crystal, space group, case, theory, remark, result, measured
monoclinic TaBiBa2O6, -, -, MACE-MPA-0+D3(BJ) (machine-learned potential), -, volume per atom 16.0 A^3/atom, -
orthorhombic NbO2, Pbcn, -, DFT (PBE), -, "near-Fermi-level density of states (DOS, window half-width ≈ 0.4 eV) 0.573 states/eV per atom", -
trigonal W3Ti3C2N4, P3m1, cell parameters taken from Ti3Cr3C2N4, DFT (LDA), doubtful, "near-Fermi-level density of states (DOS, window half-width ≈ 0.4 eV) 0.380 states/eV per atom", -
monoclinic Ti2ThO6, C2/m, +2% uniaxial deformation along [001], DFT (PBEsol), doubtful, electron band mass 1.66 mₑ, -
trigonal SnSi2, P-3m1, -, DFT (LDA), -, formation enthalpy 0.18 eV atom⁻¹, -
orthorhombic Zr2SiGe, Immm, cell parameters taken from Ti2SiGe, vdW-DF-cx, -, "near-Fermi-level density of states (DOS, window half-width ≈ 0.2 eV) 0.405 states/eV per atom; mean magnitude of the group velocity on the Fermi surface 5.646 10⁵ m/s", -
monoclinic GaSc2N3, C2/m, -, DFT (PBE), -, ρ 5.072 g/cm^3; average nearest-neighbor distance ⟨dNN⟩ 2.208 Å; a-axis length 5.469 Å; b-axis lattice constant 9.459 Å; lattice constant c 5.425 Å; β (conventional cell) 109.8 deg, -
frohbergite (FeTe2), -, -3% uniaxial deformation along [010], DFT (PBE), -, volume per atom 20.9 A^3/atom, unstrained FeTe2 (Pnnm): volume = 21.44 Å³/atom (diffraction)
beta1-Ni3Si, -, -, DFT (r2SCAN), -, mean magnitude of the group velocity on the Fermi surface 1.712 10⁵ m/s, -
monoclinic Sn3GeO8, C2/m, (001)-plane biaxial strain: +1.5%, DFT (PBEsol), -, harmonic mean of the directional hole effective masses 1.531 mₑ; strain energy Es 4.100 meV per atom; average in-plane stress (σxx + σyy)/2 (tensile > 0) 4.016 GPa, -
trigonal Al3NiPt, P3m1, -, DFT (PBE), -, "near-Fermi-level density of states (DOS, window half-width ≈ 0.2 eV) 0.215 states/eV per atom", -
TiSiO4, F-43m, at 5 GPa, rigid-ion Morse (force field), without LO-TO splitting, highest optical phonon frequency at Γ 1128 cm-1, -
hexagonal diamond (C), -, (0001)-plane biaxial strain: -1%, DFT (PBE), -, electron band mass 0.38 mₑ, "unstrained C (diamond, Fd-3m): electron mass = 0.386 m_e (single crystal, conductivity, time-resolved cyclotron resonance)"
wurtzite GaP, P63mc, "+1.5% uniaxial strain along [1-100], other dimensions held", DFT (PBEsol), doubtful, εs 12.5, "unstrained GaP (zinc blende, F-43m): static permittivity = 11.11 (300 K)"
monoclinic IrRuNa4O6, C2, -, DFT (PBEsol), -, highest spin magnetic moment among all atomic sites 1.158 μB, -
calcite-type NaNO3, -, -, DFT (PBE), without LO-TO splitting, highest optical phonon frequency at Γ 1340 cm-1, "NaNO3 (R-3c): highest zone-centre phonon = 1384 cm⁻¹ (powder, film, micro-Raman)"
ZrMnSi, Pnma, spins alternating (010) planes, DFT (PBE), doubtful: it includes the strain energy of another functional's geometry, energy referenced to the solution from a ferromagnetic initial guess -17.22 meV per Mn atom, -
monoclinic TiWO4, P21/c, -, PET-OMat-S (machine-learned potential), -, volume per atom 11.6 A^3/atom, -
monoclinic Zr2HfSiO8, Cm, cell parameters taken from HfZr2TiO8, DFT (r2SCAN), -, average nearest-neighbor distance ⟨dNN⟩ 1.951 Å; average of the 6 shortest interatomic distances from the Si site 1.878 Å, -
trigonal Ga3InTe4, P3m1, (0001)-plane biaxial strain: -1%, DFT (LDA), -, strain energy Es 1.619 meV per atom; average in-plane stress (σxx + σyy)/2 (tensile > 0) -0.891 GPa, -
LiBiO3, R-3, -, HSE06@PBE, -, theoretical bandgap energy 2.63 eV, LiBiO3 (Pccn): optical gap = 1.7 eV (diffuse reflectance)
monoclinic Cr2Ti3N5, C2/m, -, MACE-MPA-0 (machine-learned potential), -, volume per atom 9.0 A^3/atom, -
3R-WS2, -, -, DFT (LDA), -, volume per atom 17.1 A^3/atom, volume = 17.74 Å³/atom (diffraction)
AuAlTe2, P-3m1, -, DFT (LDA), -, "near-Fermi-level density of states (DOS, window half-width ≈ 0.2 eV) 0.351 states/eV per atom; mean magnitude of the group velocity on the Fermi surface 7.085 10⁵ m/s", -
rhombohedral CeO, R3m, under 9 GPa, MACE-MPA-0 (machine-learned potential), not the ground state; doubtful, volume per atom 18.0 A^3/atom, -
monoclinic Pt2Co3Si10, C2/m, -, DFT (PBE), doubtful: it includes the strain energy of another functional's geometry, formation enthalpy -0.46 eV atom⁻¹, -
trigonal GeBi4Te7, P-3m1, -, r2SCAN+rVV10, -, volume per atom 33.5 A^3/atom, -
orthorhombic TiZrO4, Cmmm, (001)-plane biaxial strain: +0.5%, PET-OMAD-S+D3(BJ) (machine-learned potential), -, strain energy Es 0.609 meV per atom; average in-plane stress (σxx + σyy)/2 (tensile > 0) 1.726 GPa, -
orthorhombic TiLaSi2, Pmn21, (001)-plane biaxial strain: -0.5%, DFT (PBEsol), -, volume per atom 19.5 A^3/atom, -
orthorhombic PdPtFe2, Pmmm, -, DFT (PBEsol), -, volume per atom 13.3 A^3/atom, -
orthorhombic In3PAsSb, Imm2, -, PET-OMat-S (machine-learned potential), -, elastic Debye temperature θD 222.7 K, -
hexagonal TaC, P-6m2, cell parameters taken from MoC, DFT (PBE), -, average nearest-neighbor distance ⟨dNN⟩ 2.196 Å; average of the 6 shortest interatomic distances from the Ta site 2.196 Å, -